DFT results

tetragonal HfNbCN (P4/mmm) | SevenNet-0 (machine-learned potential) | softest optical mode frequency at q = 0 (negative if unstable) 91.23 cm^-1
cubic intermetallic Ta2MoCd (Fm-3m) | PET-OMAD-S (machine-learned potential) | softest optical mode frequency at q = 0 (negative if unstable) 101.4 cm^-1
W2Mo2Se7Te (P3m1) | GFN1-xTB (tight binding) (remark: doubtful: it relaxed to a cell whose proportions differ from the given one's by over 8%) | softest optical mode frequency at q = 0 (negative if unstable) 13.73 cm^-1
orthorhombic Al4PAs3 (Amm2), strained +3.6% in shear between [001] and [010] | GFN1-xTB (tight binding) | softest optical mode frequency at q = 0 (negative if unstable) 46.41 cm^-1
orthorhombic CsSnClI2 (Pmmm) | PET-OMAD-S (machine-learned potential) | softest optical mode frequency at q = 0 (negative if unstable) -44.04 cm^-1
tetragonal strontium scandium niobium oxide (Sr2ScNbO6) (P4/mmm) | DFT (PBE) | softest optical mode frequency at q = 0 (negative if unstable) -179.2 cm^-1
cubic intermetallic ErYGaCd (F-43m) | PET-OMat-S (machine-learned potential) | softest optical mode frequency at q = 0 (negative if unstable) 106.5 cm^-1
hexagonal scandium nitride (P6_3mc), constrained to the GaN lattice | r2SCAN meta-GGA | softest optical mode frequency at q = 0 (negative if unstable) 123.0 cm^-1 | ⟨ε∞⟩ 6.282 | polarization-averaged long-wavelength refractive index 2.506 | linear birefringence (e-ray index minus o-ray index) 0.044 [lab value: ScN (Fm-3m): electronic permittivity 8.3 (film, spectroscopic ellipsometry); unstrained ScN (Fm-3m): refractive index 2.46]
monoclinic GeSiS2Se2 (C2) | DFT-LDA | softest optical mode frequency at q = 0 (negative if unstable) 57.64 cm^-1 | ⟨ε∞⟩ 7.189 | polarization-averaged long-wavelength refractive index 2.681
tetragonal SnGeS2 (P4mm) | rev-vdW-DF2 | softest optical mode frequency at q = 0 (negative if unstable) -66.48 cm^-1
cubic intermetallic AuCuIn (F-43m) | PET-OMAD-S (machine-learned potential) | softest optical mode frequency at q = 0 (negative if unstable) 111.5 cm^-1
tetragonal cadmium mercury sulfide (CdHgS2) (P-4m2), uniaxial strain ∥ [110]: +2% | Stillinger-Weber (force field) | softest optical mode frequency at q = 0 (negative if unstable) 101.8 cm^-1